{"formula": "Ga4Ge3O14Si", "sg": "R-3m, #166", "xc": "DFT (PBEsol)", "elastic stiffness constant C13 [GPa]": 196.7, "elastic stiffness constant C33 [GPa]": 411.6, "elastic stiffness constant C44 [GPa]": 104.6, "Poisson's ratio (Voigt–Reuss–Hill average)": 0.397, "speed of sound (longitudinal, polycrystalline) [km/s]": 6.855, "transverse sound velocity vt of the polycrystalline aggregate [km/s]": 2.831}
{"formula": "HfWNbC3", "sg": "I4mm", "xc": "DFT (PBEsol)", "elastic stiffness constant C33 [GPa]": 695.6, "elastic stiffness constant C44 [GPa]": 166.8, "orientationally averaged unscreened plasma frequency [eV]": 6.454, "basal-plane Drude plasma energy ħω_p [eV]": 6.546, "Drude plasma frequency for light polarized along c [eV]": 6.264, "ρ0λ averaged over transport directions [10⁻¹⁶ Ω m²]": 8.011}
{"formula": "BaPbI", "sg": "R-3m", "xc": "rVV10", "lowest zone-center optical phonon frequency (negative if imaginary) [cm^-1]": 38.02}
{"formula": "chalcopyrite CuGaTe2", "sg": "I-42d, #122", "case": "under uniaxial strain of +1.5% in the [110] direction", "xc": "MACE-MPA-0+D3(BJ) (machine-learned potential)", "remark": "without LO-TO splitting", "ω_max(Γ) [cm^-1]": 203}
{"formula": "MgSrZnN2", "sg": "I4mm", "xc": "PET-OMat-S (machine-learned potential)", "lowest zone-center optical phonon frequency (negative if imaginary) [cm^-1]": -195.4}
{"formula": "Hg5Mg2S7", "sg": "R3m, #160", "xc": "HSE06 hybrid DFT", "remark": "doubtful: two programs disagree under PBEsol", "lattice parameter c [Å]": 70.63}
{"formula": "CoGeMn2", "sg": "F-43m, #216", "case": "(001)-plane biaxial strain: -2%", "xc": "rSCAN", "remark": "doubtful: the run may have ended in a false, metastable or unconverged electronic or spin state", "magnetic moment per atom [μ_B/atom]": 2.2, "experimental value": "unstrained CoGeMn2 (F-43m): saturation moment per atom = 0.7475 μB (polycrystal, 5 K, SQUID)"}
{"formula": "AsLi2O4Tl", "sg": "I-42m, #121", "xc": "GAM", "enthalpy of formation [eV/atom]": -1.4}
{"formula": "Br4GaHg", "sg": "P-1, #2", "case": "under 6 GPa pressure", "xc": "evGW0@PBEsol", "theoretical bandgap energy [eV]": 3.9}
{"formula": "F6Li2Pb", "sg": "P-31m, #162", "xc": "DFT-LDA", "enthalpy of formation [eV/atom]": -2.6}
{"formula": "Ca2Rh3As", "sg": "R-3m", "xc": "DFT (PBEsol)", "average DOS within approximately ±0.2 eV of the Fermi level [states/eV per atom]": 0.526, "Hill-averaged shear modulus GH [GPa]": 53.03, "Young's modulus (Voigt–Reuss–Hill average) [GPa]": 140.1, "elastic stiffness constant C11 [GPa]": 220.2, "elastic stiffness constant C12 [GPa]": 77.71, "elastic stiffness constant C13 [GPa]": 87.57}
{"formula": "K2PbTiTe4", "sg": "P2/m", "xc": "DFT (PBEsol)", "average volume per atom [Å³/atom]": 33}
{"formula": "NbPd4", "sg": "I4/m, #87", "case": "(001)-plane biaxial strain: -1%", "xc": "r2SCAN-L", "average volume per atom [Å³/atom]": 15}
{"formula": "GaInMnTe4", "sg": "I-4, #82", "case": "using the MgInGaTe4 cell parameters", "xc": "PBEsol+SOC", "maximum site-projected spin moment [μB]": 4.137, "maximum absolute local orbital moment [μB]": 0.038}
{"formula": "Nb2Ag", "sg": "I4/mmm", "xc": "DFT (PBEsol)", "average DOS within approximately ±0.2 eV of the Fermi level [states/eV per atom]": 0.715, "orientationally averaged unscreened plasma frequency [eV]": 6.132, "basal-plane Drude plasma energy ħω_p [eV]": 6.614, "Drude plasma frequency for light polarized along c [eV]": 5.031, "ρ0λ averaged over transport directions [10⁻¹⁶ Ω m²]": 8.522, "in-plane ρλ product [10⁻¹⁶ Ω m²]": 7.143}
{"formula": "S2Te2TiV", "sg": "P-6m2, #187", "case": "using the TiMoS2Te2 cell parameters", "xc": "SCAN", "average DOS within approximately ±0.2 eV of the Fermi level [states/eV per atom]": 0.553, "spin polarisation of the electronic states near the Fermi level [%]": 25.98, "maximum site-projected spin moment [μB]": 1.318}
{"formula": "Heusler TiPd2Sn", "sg": "Fm-3m", "xc": "WC", "average volume per atom [Å³/atom]": 16}
{"formula": "SrZn2GaSi", "sg": "I4mm", "case": "+1.6% uniaxial strain along [100]", "xc": "HSE06 hybrid DFT", "average DOS within approximately ±0.2 eV of the Fermi level [states/eV per atom]": 0.206, "energy difference ΔE with respect to the unstrained lattice [meV per atom]": 1.813, "uniaxial normal stress (compression negative) [GPa]": 1.774}
{"formula": "GePb2Si7", "sg": "Imm2, #44", "xc": "PET-OMAD-S (machine-learned potential)", "incompressibility [GPa]": 66}
{"formula": "Cr2Se3", "sg": "R-3c, #167", "xc": "AM05", "magnetic moment per atom [μ_B/atom]": 1.2}
{"formula": "Ba2CrO6Sb", "sg": "Fm-3m, #225", "case": "(111)-plane biaxial strain: +1.5%", "xc": "PET-OMat-S (machine-learned potential)", "energy difference ΔE with respect to the unstrained lattice [meV per atom]": 5.656, "average in-plane normal stress (+ tensile, − compressive) [GPa]": 4.316}
{"formula": "C2GeSn3", "sg": "Cm, #8", "xc": "r2SCAN meta-GGA", "average DOS within approximately ±0.4 eV of the Fermi level [states/eV per atom]": 0.062, "frequency of the highest optical mode at Γ in the computed cell [cm^-1]": 570.8}
{"formula": "IrSb", "sg": "P63/mmc", "xc": "r2SCAN meta-GGA", "lowest zone-center optical phonon frequency (negative if imaginary) [cm^-1]": 49.99}
{"formula": "B2GaInN4", "sg": "R3m, #160", "xc": "r2SCAN meta-GGA", "enthalpy of formation [eV/atom]": -0.2}
{"formula": "AsCuLi2", "sg": "F-43m, #216", "xc": "r2SCAN+D4", "average volume per atom [Å³/atom]": 13}
{"formula": "coesite (O2Si)", "sg": "C2/c, #15", "xc": "r2SCAN+D4", "theoretical Eg^dir [eV]": 6.713, "experimental value": "O2Si (P42/mnm): optical gap = 8.75 eV (single crystal, 290 K, optical absorption threshold)"}
{"formula": "C2HfMo3N2", "sg": "P-3m1, #164", "case": "using the NbMo3C2N2 cell parameters", "xc": "HSE06 hybrid DFT", "average DOS within approximately ±0.2 eV of the Fermi level [states/eV per atom]": 0.144}
{"formula": "F6FeSc", "sg": "R-3, #148", "case": "using the FeAuF6 cell parameters", "xc": "DFT-LDA", "magnetic moment per atom [μ_B/atom]": 0.6}
{"formula": "MoTa2W2", "sg": "I4mm, #107", "case": "under uniaxial strain of +3% in the [100] direction", "xc": "r2SCAN meta-GGA", "remark": "without LO-TO splitting", "ω_max(Γ) [cm^-1]": 246}
{"formula": "MgCdZnSe3", "sg": "P63mc", "xc": "DFT (PBEsol)", "theoretical bandgap energy [eV]": 1.0}
{"formula": "Mg2CuGaSe4", "sg": "I-42m", "xc": "PET-OMat-S (machine-learned potential)", "incompressibility [GPa]": 52}
{"formula": "As4Ca3Cu2Mg2", "sg": "P-3m1, #164", "xc": "DFT (PBEsol)", "enthalpy of formation [eV/atom]": -0.9}